Computed values

Calculations on HfTi2Pt4Sb4 [Ama2] with HSE12 yield a computed band gap of 1.54 eV.
With evGW0@r2SCAN, we obtain for cadmium selenide (CdSe) [I-43m, cubic] (constrained to the HgSe lattice) a computed band gap of 2.11 eV. As measured, unstrained CdSe (phase not stated) has a band gap of 1.74 eV (bulk material).
With DFT (PBEsol), we obtain for the Ti-Mo compound TiMo3 [Fm-3m, cubic] (+2% (111) biaxial strain) a computed band gap of 0.00 eV.
Calculations on silver arsenate (Ag3AsO4) [C2/c, monoclinic] with HSEsol yield a computed band gap of 1.17 eV. Experimentally, Ag3AsO4 (P-43n) has a band gap of 1.55 eV (powder, diffuse reflectance).
With vdW-DF-C09, we obtain for Pd8Sn3Pb [Pm] (-3% uniaxial strain along [100]) a computed band gap of 0.00 eV.
With HSE06 hybrid DFT, we obtain for the Ni-Ag-In compound NiAg5In4 [C2/m, monoclinic] (+1.2% (001) biaxial strain) a computed band gap of 0.00 eV.
With rMS-RPBEl, we obtain for the Ir-Pt compound Ir2Pt [P-3m1, trigonal] a computed band gap of 0.00 eV.
With BEEF-vdW, we obtain for FeMg6Ge2 [P-62m] (-4.5% biaxial strain in the (11-20) plane, other dimensions held) a computed band gap of 0.00 eV.
With DFT (PBEsol), we obtain for Pb3SeTe2 [Cmmm, orthorhombic] (at a pressure of 2 GPa) a computed band gap of 0.00 eV.
Calculations on the Mn-Ni-Al compound MnNi2Al3 [P4/mmm, tetragonal] with TASK yield a computed band gap of 0.00 eV.
With r2SCAN meta-GGA, we obtain for barium gallium tin arsenide (Ba2GaSnAs) [P2_1/m, monoclinic] (remark: doubtful: the gap is so narrow that the bands may be crossed or inverted) a computed band gap of 0.06 eV.
Calculations on ramsdellite TiO2 [Pnma] (+1% biaxial strain in the (100) plane) with HSE06 hybrid DFT yield a computed band gap of 4.09 eV. Measurements on unstrained TiO2 (phase not stated) find a band gap of 3.0 eV (298 K).
Calculations on Sr2LuO3F [P4/nmm] with DFT-LDA yield a computed band gap of 2.60 eV.
With DFT (PBEsol), we obtain for niobium titanium nitride (NbTiN) [P4/nmm, tetragonal] (constrained to the NbCrN lattice) a computed band gap of 0.00 eV.
Calculations on Zr5SSe4Te5 [P3m1, trigonal] with r2SCAN+rVV10 yield a computed band gap of 0.00 eV.
Calculations on InGa3As2P2 [Pmm2, orthorhombic] with HSE06 hybrid DFT yield a computed band gap of 1.51 eV.
With DFT (PBEsol), we obtain for Zn2Si2PSb2As [C2] (+4.5% biaxial strain in the (001) plane, other dimensions held) a computed band gap of 0.00 eV.
Calculations on TiSi2O6 [C2, monoclinic] (ε_[010] = +3.6%, uniaxial) with HSE06 hybrid DFT yield a computed band gap of 6.04 eV.
With DFT (PBEsol), we obtain for Cd5ZnSTe5 [P3m1] a computed band gap of 0.31 eV.
Calculations on Co2PtPd [P4/mmm] (spins ferromagnetic) with r2SCAN-L yield a computed band gap of 0.00 eV.
With optPBE-vdW, we obtain for Nb3GeO6 [P6_322, hexagonal] (+0.8% (0001) biaxial strain) a computed band gap of 0.00 eV.
Calculations on hafnium iron platinum antimonide (Hf2FePtSb2) [I-42d, tetragonal] (+2.4% (001) biaxial strain) with ωB97X yield a computed band gap of 5.27 eV.
With HSE06 hybrid DFT, we obtain for tungsten cobalt silicide (WCo3Si4) [R3, rhombohedral] a computed band gap of 0.00 eV.
With WC, we obtain for the Cr-Ga compound Cr2Ga [I4/mcm, tetragonal] a computed band gap of 0.00 eV.
Calculations on lanthanum scandium aluminum oxide (LaScAl2O6) [P-3m1, trigonal] (ε = +1.5% along [11-20], all other strain components zero) with DFT (PBEsol) yield a computed band gap of 3.46 eV.
With HSE12s, we obtain for Zr2Ti2S7Se [Cm, monoclinic] (at a pressure of 4 GPa) a computed band gap of 0.25 eV.
Calculations on C28H20N2O2S2 [P2_1/c, monoclinic] (at a pressure of 0.5 GPa) with rVV10 yield a computed band gap of 1.11 eV.
With WC, we obtain for Ga3AlPAs3 [Pmm2, orthorhombic] (ε_[100] = -3%, uniaxial) a computed band gap of 0.77 eV.
With B1WC, we obtain for Mg2Hg3ZnS6 [P3m1] (on the lattice of Cd2Hg3ZnS6) a computed band gap of 1.41 eV.
Calculations on vanadium molybdenum oxide (V2MoO8) [Cmm2, orthorhombic] (ε_[100] = +0.75%, uniaxial) with GW (G0W0 from r2SCAN) yield a computed band gap of 2.00 eV.
Calculations on Na2BaSrB2O6 [Cm, monoclinic] (+2% (100) biaxial strain) with M06 yield a computed band gap of 6.03 eV.
Calculations on Rb2TeCl4Br2 [I4/mmm, tetragonal] (ε = +1.6% along [110], all other strain components zero) with RS-DDH yield a computed band gap of 3.91 eV.